Computed values

[PBEsol] GaAl4PAs4 in Imm2, at 6 GPa: calculated smallest valence-to-conduction band gap at the same k-point = 1.276 eV
[PET-OMAD-S (machine-learned potential)] CsCl-type caesium iodide, P = 1 GPa (remark: without LO-TO splitting): ω_max(Γ) = 67 cm⁻¹ [measured: CsI (Pm-3m) at ambient pressure: highest zone-centre phonon = 63.71 cm⁻¹ (measured phonon dispersion)]
[PBEsol] Ga4AsSb3 in P3m1: V/N = 27.0 Å³ per atom
[PET-OMat-S (machine-learned potential)] Y2Cu2In in Immm: heat of formation = -0.38 eV/atom
[PBEsol] NiPdZn2 in #123: GH = 70.26 GPa, E_VRH = 185.1 GPa, elastic tensor component C11 = 244.1 GPa, elastic tensor component C12 = 115.0 GPa, elastic tensor component C13 = 146.5 GPa, elastic tensor component C33 = 212.1 GPa
[HSE12s+SOC] Ga2Au2CaSr in #164: V/N = 23.5 Å³ per atom
[HSE06] Ga3AsSb2 in P3m1, at 2 GPa: V/N = 26.1 Å³ per atom
[WC] Tl4GeSb2Te in #121: density of states within about 0.2 eV of the Fermi energy = 0.101 states/eV per atom
[PBEsol] Ag3Sc2 in #139 (remark: without LO-TO splitting): ω_max(Γ) = 229 cm⁻¹
[r2SCAN] Sn2AgCu3Y4 in #8: V/N = 21.9 Å³ per atom
[PBEsol] Bi4Mg5Sr in #164: elastic tensor component C44 = 17.07 GPa, Poisson's ratio (Voigt–Reuss–Hill average) = 0.297, longitudinal wave velocity of the polycrystalline aggregate = 3.245 km/s, vt (polycrystal) = 1.742 km/s, elastic Debye temperature θD = 187.6 K
[r2SCAN] ZrV2Al2 in P4/mbm: V/N = 16.1 Å³ per atom
[HSE06] LaAuO2 in #194: calculated smallest valence-to-conduction band gap at the same k-point = 1.836 eV
[PBEsol] TaAu3 in P4/mmm: elastic tensor component C13 = 172.1 GPa, elastic tensor component C33 = 232.6 GPa, elastic tensor component C44 = 71.19 GPa, Poisson's ratio (Voigt–Reuss–Hill average) = 0.381, longitudinal wave velocity of the polycrystalline aggregate = 3.689 km/s, vt (polycrystal) = 1.618 km/s
[vdW-DF3-opt1] AuPd2La in #123: density of states within about 0.2 eV of the Fermi energy = 0.245 states/eV per atom, average vF = 5.645 10⁵ m/s
[PBEsol] InAuPd2 in #123: elastic tensor component C33 = 220.3 GPa, elastic tensor component C44 = 84.89 GPa, ħω_p (directional average) = 3.933 eV, free-carrier plasma energy in the ab plane = 3.594 eV, intraband plasma energy for polarisation parallel to the c axis = 4.534 eV, direction-averaged ρλ = 24.92 10⁻¹⁶ Ω m²
[PBEsol] BiAgF4 in #123 (remark: doubtful): hole effective mass (harmonic mean over directions) = 4.674 m_e
[HSE06] BaCaAu2Sb2 in P-3m1: heat of formation = -0.97 eV/atom
[r²SCAN+rVV10] TiHf2Te6 in #12: V/N = 29.7 Å³ per atom
[HSE12s] Ca2La4Sn2CN in I4/mmm: density of states within about 0.4 eV of the Fermi energy = 0.266 states/eV per atom, GH = 50.34 GPa, E_VRH = 121.0 GPa, highest phonon frequency at q = 0 for the cell used in the calculation = 414.4 cm⁻¹, Poisson's ratio (Voigt–Reuss–Hill average) = 0.202, longitudinal wave velocity of the polycrystalline aggregate = 4.898 km/s
[HSEsol] AuK2Cl4 in #123: V/N = 28.9 Å³ per atom
[MACE-MPA-0 (machine-learned potential)] Na2LiO3 in Cm: bulk modulus B0 = 45 GPa
[PBEsol+D3(BJ)] InAl2P2Bi in #119: calculated energy gap = 0.37 eV
[HSE06] InPdSb in #129 (remark: doubtful: it includes the strain energy of another functional's geometry): heat of formation = -0.44 eV/atom